When TiYLu$_{2}$O$_{6}$ (R32) is calculated with PBE, the net magnetic moment μ is 0.1 μB/atom.
We ran vdW-DF-cx on a two-dimensional (2D) nanosheet of GeZrBi$_{2}$Br$_{2}$ (lattice fixed to that of HfZrBi$_{2}$Br$_{2}$) (remark: doubtful) and found that its average DOS within approximately ±0.2 eV of the Fermi level is 0.547 states/eV per atom.
When NbWSSe$_{3}$ (P3m1) (-0.5% (0001) biaxial strain) is calculated with LDA, the theoretical bandgap is 0.0 eV.
We ran HSE06@PBE on ordered KCl$_{0.5}$I$_{0.5}$ (P4/mmm) (P = 1 GPa) and found that its theoretical bandgap is 4.3 eV.
We ran PBE+D3(BJ) on Li$_{2}$C$_{3}$ (C2/m) (lattice fixed to that of Li$_{2}$N$_{3}$) and found that its average nearest-neighbour interatomic distance is 1.663 Å and its avg. NN distance at the C site (2 neighbors) is 1.441 Å.
We ran PBE on NaScBi$_{2}$As$_{2}$ (Pmm2) and found that its formation energy from the elements is -0.4 eV/atom.
When MnGa (Pm-3m) (lattice fixed to that of MnNi) is calculated with PBE, the net magnetic moment μ is 0.0 μB/atom.
When ThAl2 (P6/mmm) (-1.2% uniaxial strain along [0001]) is calculated with r²SCAN, the a-axis lattice constant is 4.417 Å, the lattice parameter c is 4.140 Å, the crystal density is 6.790 g/cm^3, the average nearest-neighbour interatomic distance is 2.795 Å, the smallest first-neighbour distance of aluminum is 2.550 Å and the d$_{max}$ from Al to its first coordination shell is 2.550 Å. Experiment gives unstrained ThAl2 (AlB2 type, P6/mmm) a = 4.393, c = 4.164 Å (X-ray powder diffraction). Experiment gives unstrained ThAl2 (P6/mmm) a density of 6.822 g/cm³ (X-ray density).
We ran MACE-MPA-0+D3(BJ) (machine-learned potential) on ordered In$_{0.5}$Al$_{0.5}$Sb (P-4m2) and found that its elastic stiffness constant C$_{44}$ is 28.59 GPa, its Voigt-Reuss-Hill Poisson ratio ν$_{VRH}$ is 0.326, its estimated Vickers hardness (empirical correlation) is 3.073 GPa, its aggregate compressional wave velocity V$_{P}$ is 3.946 km/s, its speed of sound (shear waves, polycrystal) is 2.006 km/s and its θ$_{D}$ from elastic constants is 211.6 K.
We ran SevenNet-l3i5 (machine-learned potential) on ReMoO$_{6}$ (P4mm) and found that its softest optical mode frequency at q = 0 (negative if unstable) is -35.44 cm⁻¹.
We ran PBE+U on RbV$_{3}$O$_{8}$ (P2$_{1}$/m) and found that its a-axis lattice constant is 5.131 Å, its lattice parameter b is 8.699 Å, its lattice parameter c is 8.187 Å and its conventional unit cell angle β is 98.90 degrees. In the lab, it shows a = 4.986 Å (single crystal, single-crystal X-ray diffraction, on the paper's own axes).
We ran PBEsol on a two-dimensional (2D) nanosheet of Bi$_{2}$S$_{3}$ (bismuth sulphide) (biaxial in-plane strain ε = -1%) (remark: doubtful) and found that its harmonic average of the effective mass of holes over crystal directions is 0.531 m₀.
When a sheet of ZrSeTe is calculated with r²SCAN, the electron affinity is 4.9 eV.
We ran r²SCAN on SrAlSnH (P3m1) and found that its elastic stiffness constant C$_{13}$ is 17.95 GPa, its elastic stiffness constant C$_{33}$ is 58.97 GPa, its elastic stiffness constant C$_{44}$ is 31.64 GPa, its Voigt-Reuss-Hill Poisson ratio ν$_{VRH}$ is 0.194, its aggregate compressional wave velocity V$_{P}$ is 4.572 km/s and its speed of sound (shear waves, polycrystal) is 2.816 km/s.
We ran MACE-MPA-0 (machine-learned potential) on t-hafnium(IV) oxide (-3% (001) biaxial strain) and found that its mean atomic volume is 11 Å³/atom. In the lab, unstrained HfO2 (P21/c) shows a volume of 11.53 Å³/atom (diffraction).
When SiO$_{2}$ (silicon(IV) oxide) (I4$_{1}$/amd) is calculated with SevenNet-l3i5 (machine-learned potential), the mean atomic volume is 9 Å³/atom. In experiments on SiO2 (P3121), the volume is 12.58 Å³/atom (diffraction).